DFT results

In experiments on SnO2 (P42/mnm) at ambient pressure, the volume is 11.91 Å³/atom (diffraction). Calculations on rutile tin(IV) oxide (space group P4_2/mnm, #136) (at 4.5 GPa) with DFT-LDA yield a volume of 11.5 Å³ per atom. With r²SCAN+SOC, we obtain for Ca2AuCuP2 (space group P-6m2, #187) an energy of formation of -0.99 eV per atom. With DFT (r2SCAN), we obtain for La4Ga3Si5 (space group Cm, #8) (remark: without LO-TO splitting) a top optical phonon of 392 cm⁻¹. With MS-B86bl, we obtain for Ti4NbCo5 (space group P4/mmm, #123) (remark: doubtful: it includes the strain energy of another functional's geometry) an energy of formation of -0.40 eV per atom. Calculations on AlB3N4 (space group P-43m, #215) (at 8 GPa) with DFT-LDA yield a calculated band gap of 3.50 eV. With DFT (r2SCAN), we obtain for Ba2Au4ZnGaIn2 (space group C222, #21) (+2% biaxial strain in the (001) plane, other dimensions held) a calculated band gap of 0.00 eV. With DFT (PBEsol), we obtain for CaLa3Al8 (space group P3m1, #156) an elastic constant C33 of 98.47 GPa, an elastic constant C44 of 39.76 GPa, a Poisson's ratio (Hill average) of 0.250, a longitudinal speed of sound in a polycrystal of 5.314 km/s, a transverse speed of sound in a polycrystal of 3.068 km/s and an elastic Debye temperature of 363.8 K. With DFT (r2SCAN), we obtain for CsZn4P2As (space group P4/mmm, #123) a volume of 22.1 Å³ per atom. Calculations on InSb2O4Br (space group P4/mmm) with DFT-LDA yield a mean electron mass of 0.24 electron masses. With r²SCAN+rVV10, we obtain for titanium orthosilicate (space group Cmmm, #65) a calculated band gap of 1.44 eV. With hybrid DFT (HSE06), we obtain for scandium dioxide (space group C2/m, #12) (-1.5% uniaxial strain along [100]) a lattice constant a of 6.454 Å, a lattice constant b of 3.384 Å, a lattice constant c of 5.771 Å, a density of 4.077 g/cm³, a mean distance to the nearest neighbour of 1.867 Å and a shortest distance from O to its first shell of neighbours of 1.423 Å. Calculations on Zn3Se2Te (space group Imm2, #44) (+3% biaxial strain in the (001) plane) with DFT (r2SCAN) yield a longest distance from Zn to its first shell of neighbours of 2.659 Å and a strain normal to the (001) plane of -3.548 %. Calculations on Cd3Mg4S6Se (space group R3m) with PET-MAD-S 1.6 (machine-learned potential) yield an energy of formation of -1.28 eV per atom. Calculations on YGaTe3 (space group Cmc21) with rVV10 (remark: without LO-TO splitting) yield a top optical phonon of 206 cm⁻¹. With PET-OMAD-S (machine-learned potential), we obtain for K2ZnTe2 (space group Ibam, #72) a lowest optical phonon at the zone centre (negative if imaginary) of 46.49 cm⁻¹. With r²SCAN+D4, we obtain for CaCu2SiSe4 (space group I-42m, #121) a volume of 22.7 Å³ per atom. Calculations on InAl2P2Sb (space group P3m1) (+2.4% biaxial strain in the (0001) plane) with hybrid DFT (HSE06) yield a calculated smallest direct gap of 0.335 eV. Calculations on ordered Mg0.5Zn0.5In2O4 (space group F-43m, #216) (-2.25% uniaxial strain along [111], other dimensions held) with PET-OMAD-S (machine-learned potential) yield an energy relative to the unstrained cell of 4.845 meV/atom and a uniaxial stress, positive in tension of -5.499 GPa. With rMGGAC, we obtain for elemental sulfur (space group C222_1, #20) a calculated smallest direct gap of 2.490 eV. Calculations on CaCu2O3 (space group Cmmm, #65) with hybrid DFT (HSE06) yield a bulk modulus of 115 GPa. Calculations on ordered Cd0.2Zn0.8S0.6Te0.4 (space group R3m, #160) with PBEsol+U yield a mean electron mass of 0.12 electron masses. With DFT (PBEsol), we obtain for FePt2 (space group C2/m, #12) a lattice constant a of 3.836 Å, a lattice constant b of 3.836 Å, a lattice constant c of 6.006 Å, a density of 17.69 g/cm³, a mean distance to the nearest neighbour of 2.627 Å and a mean distance from Fe to its 12 nearest neighbours of 2.656 Å. When unstrained ScVO4 (I41/amd) is measured, the optical gap is 3.49 eV (77 K, lowest band of the luminescence excitation spectrum). Calculations on scheelite-type scandium orthovanadate (space group I4_1/a, #88) (+1.5% biaxial strain in the (001) plane) with evGW0@r²SCAN yield a calculated smallest direct gap of 4.527 eV. With DFT (r2SCAN), we obtain for SnSi2Ge2 (space group Cm) (at 0.5 GPa) (remark: without LO-TO splitting) a top optical phonon of 404 cm⁻¹. With GFN1-xTB (tight binding), we obtain for BeSe (space group P4/nmm) (+1% uniaxial strain along [100]) an energy relative to the unstrained cell of 0.609 meV/atom and a uniaxial stress, positive in tension of 1.026 GPa. Calculations on ordered MgS0.4Se0.4Te0.2 (space group R3m, #160) with AM05 yield a calculated smallest direct gap of 1.415 eV. With DFT (r2SCAN), we obtain for Al3PAsSb (space group Cm, #8) an energy of formation of -0.51 eV per atom. With DFT (PBEsol), we obtain for ordered Hg0.5Zn0.5Se0.75S0.25 (space group C2, #5) a shear modulus (Hill average) of 21.27 GPa, a Young's modulus (Hill average) of 57.09 GPa, a highest zone-centre vibration of the computed cell of 300.8 cm⁻¹, an energy of mixing from HgZnS2 and HgZnSe2 in the I-42d structure of 3.055 meV/atom, a Poisson's ratio (Hill average) of 0.342 and a longitudinal speed of sound in a polycrystal of 3.611 km/s. With hybrid DFT (HSE06), we obtain for GeSn4C (space group Cm) a calculated band gap of 0.00 eV. With DFT-LDA, we obtain for Y2SiSe (space group P4/mmm, #123) a density of states within about 0.2 eV of the Fermi level of 0.222 states/eV per atom, a mean Fermi velocity of 5.531 10⁵ m/s, a shear modulus (Hill average) of 50.65 GPa, a Young's modulus (Hill average) of 127.1 GPa, an elastic constant C11 of 141.3 GPa and an elastic constant C12 of 92.80 GPa. With DFT (PBEsol), we obtain for MoRuNi2 (space group Pmm2) (remark: without LO-TO splitting) a top optical phonon of 271 cm⁻¹. With DFT (PBEsol), we obtain for ScInAlN3 (space group P3m1) (-2.25% uniaxial strain along [1-100]) a calculated smallest direct gap of 2.032 eV.